GaAlPAs [Pmm2, orthorhombic] by GW (G0W0 from r2SCAN) -> calculated electronic band gap 1.97 eV
alpha-N [Pa-3], started as Pa-3 by GW (G0W0 from HSE06) -> calculated electronic band gap 14.15 eV [measured: N2 (Pa-3): optical gap 8.5 eV (film, 6 K, VUV absorption)]